DFT (PBEsol) predicts that RuAsP [Pmn21] has a mean atomic volume of 15.4 Å³ per atom.

DFT (PBEsol) predicts that ScSi2NbTe8 [Cm] has a mean atomic volume of 27.1 Å³ per atom.

PBE+D3(BJ) gives Te2Se [C2] a mean atomic volume of 29.0 Å³ per atom.

PET-MAD-S 1.6 (machine-learned potential) gives TaNb2CN2 [Immm] a mean atomic volume of 11.0 Å³ per atom.

DFT-LDA gives SiC [P63/mmc] a mean atomic volume of 8.1 Å³ per atom. Experiment gives SiC (51-layer polytype, R3m) a volume of 10.34 Å³/atom (diffraction).

PET-OMat-S (machine-learned potential) predicts that MnNiP [Pnma] has a mean atomic volume of 11.3 Å³ per atom.

SevenNet-0 (machine-learned potential) gives 2H delafossite GaCuO2 a mean atomic volume of 11.3 Å³ per atom. In the lab, GaCuO2 (R-3m) shows a volume of 11.32 Å³/atom (diffraction).

PET-MAD-S 1.6 (machine-learned potential) gives WC-type ZrTe a mean atomic volume of 24.4 Å³ per atom. Measurements on ZrTe (P-6m2) find a volume of 23.68 Å³/atom (diffraction).

DFT (PBEsol) gives Cs2InAlBr2Cl4 [I4/mmm] a mean atomic volume of 31.4 Å³ per atom.

MACE-MPA-0 (machine-learned potential) gives Zr2Nb3Si2N3 [Cm] a mean atomic volume of 13.7 Å³ per atom.

DFT (PBEsol) predicts that CaZn2Sb2 [P-3m1] has a mean atomic volume of 24.7 Å³ per atom. Measurements on it find a volume of 25.50 Å³/atom (diffraction).

WC gives GaAlN2 [P3m1] a mean atomic volume of 11.0 Å³ per atom.